Cr1 F3 K1 O1 (space group Pbam, no. 55)
functional: PBE+U
volume per atom: 15.9 Å3/atom

Al3 As1 Ga3 N5 (space group Cm, no. 8), biaxial ε_∥ = +2%, (001) plane
functional: DFT (PBE)
volume per atom: 13.2 Å3/atom

calcite-type MnCO3, nonmagnetic calculation
functional: DFT (PBE)
volume per atom: 8.6 Å3/atom
experiment: MnCO3 (R-3c): volume 10.29 Å³/atom (295 K, diffraction)

diamond-cubic Ge (space group Fd-3m)
functional: r2SCAN meta-GGA
volume per atom: 22.9 Å3/atom
experiment: volume 22.63 Å³/atom (298 K, diffraction)